Calculated properties

[GFN1-xTB (tight binding)] GeSn2 (space group #156) (remark: without LO-TO splitting): highest Γ-point phonon frequency = 232 cm^-1
[PET-OMAD-S (machine-learned potential)] SiGe (space group Fmmm), at 2 GPa (remark: without LO-TO splitting): highest Γ-point phonon frequency = 502 cm^-1 [expt.: Si0.5Ge0.5 (diamond-type random alloy, Fd-3m): highest zone-centre phonon = 490 cm⁻¹ (film, 300 K, Raman scattering)]
[r2SCAN+D3(BJ)] BSe (space group R-3m), at 1.5 GPa (remark: without LO-TO splitting): highest Γ-point phonon frequency = 1053 cm^-1
[DFT-HSE06] Sr2MgAl (space group R3m) (remark: without LO-TO splitting): highest Γ-point phonon frequency = 283 cm^-1
[DFT-PBEsol] Ba2Ag2S2Se (space group C2/m), +3% biaxial strain in the (001) plane (remark: without LO-TO splitting): highest Γ-point phonon frequency = 219 cm^-1
[Stillinger-Weber (force field)] Zn3Cd3S2Se4 (space group #156) (remark: without LO-TO splitting): highest Γ-point phonon frequency = 420 cm^-1
[DFT-HSE06] GaPd2Mn (space group #225) (remark: without LO-TO splitting): highest Γ-point phonon frequency = 212 cm^-1
[rVV10] PtSBr2 (space group P21/m), +1% biaxial strain in the (100) plane (remark: without LO-TO splitting): highest Γ-point phonon frequency = 357 cm^-1
[rVV10] ThK2Br6 (space group #162), -2% uniaxial strain along [11-20] (remark: without LO-TO splitting): highest Γ-point phonon frequency = 170 cm^-1
[DFT-PBEsol] B3N2P (space group I-4m2), +3% uniaxial strain along [100] (remark: without LO-TO splitting): highest Γ-point phonon frequency = 1015 cm^-1
[DFT-HSE06] SrAl2S4 (space group I422), -0.8% biaxial strain in the (110) plane (remark: without LO-TO splitting): highest Γ-point phonon frequency = 526 cm^-1
[PET-OMAD-S (machine-learned potential)] HgZnSSe (space group R3m) (remark: without LO-TO splitting): highest Γ-point phonon frequency = 291 cm^-1
[DFT-PBEsol] In4PdNi (space group #123) (remark: without LO-TO splitting): highest Γ-point phonon frequency = 187 cm^-1
[MACE-MPA-0+D3(BJ) (machine-learned potential)] CaOBr (space group C2/m) (remark: without LO-TO splitting): highest Γ-point phonon frequency = 968 cm^-1
[DFT-PBEsol] Zn2Au3 (space group #71) (remark: without LO-TO splitting): highest Γ-point phonon frequency = 162 cm^-1
[PET-MAD-S 1.6 (machine-learned potential)] In3Hg3As2PSe3 (space group #8), +4.5% biaxial strain in the (010) plane (remark: without LO-TO splitting): highest Γ-point phonon frequency = 298 cm^-1
[PET-MAD-S 1.6 (machine-learned potential)] AlGaSb2 (space group #25) (remark: without LO-TO splitting): highest Γ-point phonon frequency = 323 cm^-1
[DFT-r2SCAN] Al3N2P (space group I-4m2) (remark: without LO-TO splitting): highest Γ-point phonon frequency = 676 cm^-1
[MACE-MPA-0 (machine-learned potential)] Zn3Cd3Se2Te4 (space group #8) (remark: without LO-TO splitting): highest Γ-point phonon frequency = 183 cm^-1
[DFT-HSE06] Zn3Cd4S6Se (space group #160) (remark: without LO-TO splitting): highest Γ-point phonon frequency = 332 cm^-1
[PET-OMat-S (machine-learned potential)] RuTi2Si2 (space group #71), +1.6% biaxial strain in the (001) plane, other dimensions held (remark: without LO-TO splitting): highest Γ-point phonon frequency = 452 cm^-1
[DFT-HSE06] Y2SiS (space group #123), on the lattice of Y2SiSe (remark: without LO-TO splitting): highest Γ-point phonon frequency = 287 cm^-1
[DFT-PBEsol] SiSn (space group #186), -1.5% biaxial strain in the (0001) plane, other dimensions held (remark: without LO-TO splitting): highest Γ-point phonon frequency = 357 cm^-1
[DFT-HSE06] SnHf3 (space group #223), on the lattice of Nb3Sn (remark: without LO-TO splitting): highest Γ-point phonon frequency = 232 cm^-1